DFT results

We ran AM05 on BiCrO3 (R32) and found that its largest spin moment on one atom is 2.463 μB. Measurements on BiCrO3 (monoclinic distorted perovskite, C2/c) find an ordered moment of 2.55 μB (powder, for Cr, neutron diffraction).